Simulation summary

compound	space group	measured	functional	remark	result
WAs$_{2}$Te$_{2}$	P3m1	-	r²SCAN+rVV10	-	theoretical density 7.54 g/cm3; energy above the lowest-energy combination of other phases 28 meV atom⁻¹; cohesive energy of the solid 3.95 eV atom⁻¹
IrBe$_{3}$	Immm	-	DFT-r2SCAN	-	volume per atom 9.6 Å³ per atom
Li$_{2}$BaPb	Pmmn	-	DFT-r2SCAN	-	theoretical density 5.09 g/cm3; energy above the lowest-energy combination of other phases -35 meV atom⁻¹; cohesive energy of the solid 2.54 eV atom⁻¹; total density of states (TDOS) at E$_{F}$ 0.08 per eV per atom
PdAuSb2	P-3m1	-	DFT-r2SCAN	-	total magnetic moment per atom 0.00 μB per atom
BaBr2	R3m	BaBr2 (Pnma): volume 33.90 Å³/atom (diffraction)	DFT-r2SCAN	-	volume per atom 42.7 Å³ per atom
NaZn4AsTe3	P63mc	-	the Wannier-Mott model (on r²SCAN's masses and permittivity)	-	exciton binding energy in the hydrogenic Wannier model 0.014 eV; effective Bohr radius of the Mott-Wannier exciton 61.8 angstrom
SrCaSn	Pnma	-	r²SCAN+rVV10	-	ΔE$_{f}$ -0.82 eV atom⁻¹
Yb$_{3}$AlC	Pm$\bar{3}$m	-	DFT-r2SCAN	the magnetic order is undecided	maximum local magnetic moment 0.44 μB; J$_{s}$ 0.23 T; magnitude of the spin polarisation of the Fermi-level density of states 74 %; magnetic energy difference ΔE = E$_{other}$ − E$_{FM}$ (lowest-energy other order) 1 meV per magnetic atom
BeIBr	Pmm2	-	rev-vdW-DF2	-	ΔE$_{f}$ -0.75 eV atom⁻¹
rhombohedral perovskite CsGeCl$_{3}$	-	-	r²SCAN+rVV10	-	polar well depth 19.7 meV atom⁻¹; energy barrier for polarization reversal 19.7 meV atom⁻¹
PbO	Pmn2$_{1}$	PbO (litharge, P4/nmm): formation enthalpy -219.4 kJ/mol, or -1.137 eV/atom (298.15 K)	r²SCAN+rVV10	-	ΔE$_{f}$ -1.24 eV atom⁻¹
CaYRh$_{4}$Sn$_{2}$	P4/mmm	-	DFT-r2SCAN	-	ΔE$_{f}$ -0.69 eV atom⁻¹
SbSeI	Pnma	formation enthalpy -22.3 kcal/mol, or -0.322 eV/atom (vapour pressure measurement)	rev-vdW-DF2	-	ΔE$_{f}$ -0.32 eV atom⁻¹
NaLi(N3)2	P-1	-	DD-r²SCANH	-	lowest direct band-to-band transition energy minus band gap in DD-r2SCANH 0.34 eV
Ta$_{2}$V$_{3}$Ga	Amm2	-	DFT-r2SCAN	-	total magnetic moment per atom 0.00 μB per atom
LaCu2Si2	I4/mmm	-	isotropic Eliashberg theory in r²SCAN	-	T$_{c}$ (isotropic Migdal–Eliashberg) 0.0 K